Within rev-vdW-DF2, GeS (P63mc) (remark: without LO-TO splitting) is found to have an ω_max(Γ) of 330 cm^-1.
antiperovskite Cr3GaN (#221) (-1.2% (001) biaxial strain) was studied in r2SCAN (remark: without LO-TO splitting), where its ω_max(Γ) equals 748 cm^-1.
GeS2 (#122) was studied in PET-OMat-S+D3(BJ) (machine-learned potential) (remark: doubtful: it relaxed to a cell whose proportions differ from the given one's by over 8%; without LO-TO splitting), where its ω_max(Γ) equals 393 cm^-1.
Within GFN1-xTB (tight binding), InGaP2 (P3m1) (+1.6% biaxial strain in the (0001) plane) (remark: without LO-TO splitting) is found to have an ω_max(Γ) of 333 cm^-1. In experiments on unstrained InGaP2 (alloy, F-43m), the highest zone-centre phonon is 372 cm⁻¹ (infrared transmission).
Within PBE, rocksalt NZr (remark: without LO-TO splitting) is found to have an ω_max(Γ) of 477 cm^-1.
BiSc2AlO6 (R3) was studied in PET-OMat-S (machine-learned potential) (remark: without LO-TO splitting), where its ω_max(Γ) equals 633 cm^-1.
HfNbO6Pb2 (#25) was studied in MACE-MPA-0 (machine-learned potential) (remark: without LO-TO splitting), where its ω_max(Γ) equals 577 cm^-1.
Al2NbO6Sr (#121) was studied in SevenNet-l3i5 (machine-learned potential) (remark: without LO-TO splitting), where its ω_max(Γ) equals 708 cm^-1.
R8 Si (R-3) was studied in PET-OMAD-S (machine-learned potential) (remark: without LO-TO splitting), where its ω_max(Γ) equals 488 cm^-1. Experiment gives Si (diamond cubic, Fd-3m) a highest zone-centre phonon of 520 cm⁻¹ (single crystal, micro-Raman).
Ge3Si5 (P3m1) (-1.5% biaxial strain in the (0001) plane) was studied in PBEsol (remark: without LO-TO splitting), where its ω_max(Γ) equals 498 cm^-1.
Within MACE-MPA-0 (machine-learned potential), NbO2Sc (#166) (remark: without LO-TO splitting) is found to have an ω_max(Γ) of 422 cm^-1.
Within PET-OMAD-S (machine-learned potential), Mg3Na2P2S (P4/mmm) (remark: without LO-TO splitting) is found to have an ω_max(Γ) of 405 cm^-1.